Computed values

Q: What does hybrid DFT (HSE06) give for a nitrogen substitutional on oxygen in Al3La9O2 (space group P-3m1) (substituted fraction x = 1/4)?
A: The substitution energy is 2.58 eV.

Q: What does HLE17 give for a neutral O interstitial in Ba6Ga5N (space group R-3c) (24-atom cell) (remark: doubtful: the average over energy may be far from the value at the Fermi level itself, and can even change the other way)?
A: The density of states within about 0.4 eV of the Fermi level is 0.367 states/eV per atom.

Q: What does WC give for the (010) facet of CsCNSe (space group Pnma) (6.3 Å slab)?
A: The ionization energy is 5.21 eV.

Q: What does DFT (PBEsol) give for a (010) film of IrRh2In3 (about 13 Å thick ({110} on the underlying cubic axes), with Tl for the outermost In)?
A: The calculated band gap is 0.00 eV.

Task: estimate the DFT (PBEsol) result for a rubidium substitutional on barium in RuLaBa2O6 (space group P-1) (substituted fraction x = 1/6) (remark: not the ground state).
Answer: net spin moment of the cell 8 μB

Q: What does DFT (r2SCAN) give for the (110) facet of Rh2CrTe4 (space group C2/m) (7.5 Å slab)?
A: The density of states within about 0.2 eV of the Fermi level is 0.341 states/eV per atom, the spin polarisation near the Fermi level is 52.97 % and the largest spin moment on one atom is 3.659 μB.

Task: estimate the DFT-LDA result for Mn2Y3Ge7 (space group P2/m).
Answer: density of states within about 0.4 eV of the Fermi level 0.580 states/eV per atom

Q: What does DFT (r2SCAN) give for a sulfur substitutional on selenium in Au3FrSe2 (space group P-3m1) (substituted fraction x = 1/12)?
A: The lattice constant a is 6.472 Å, the lattice constant c is 5.330 Å, the mean distance from the doped site to its 3 nearest neighbours is 2.330 Å and the change in volume per atom is -0.329 %.

Q: What does PET-OMat-S (machine-learned potential) give for Fe2O3 (space group R-3c)?
A: The volume is 10.6 Å³ per atom.
Measurements on it find a volume of 10.06 Å³/atom (diffraction).

Q: What does DFT (PBEsol) give for Co2Sc2Si (space group Immm)?
A: The volume is 14.7 Å³ per atom.

Q: What does DFT (PBEsol) give for the (110) facet of Al8Cu (space group I4/mmm) (11.9 Å slab)?
A: The density of states within about 0.2 eV of the Fermi level is 0.380 states/eV per atom.

Q: What does HISS give for a titanium substitutional on niobium (site 1 of 4) in W2Nb2CN3 (space group P3m1) (with 25% titanium)?
A: The density of states within about 0.4 eV of the Fermi level is 0.146 states/eV per atom.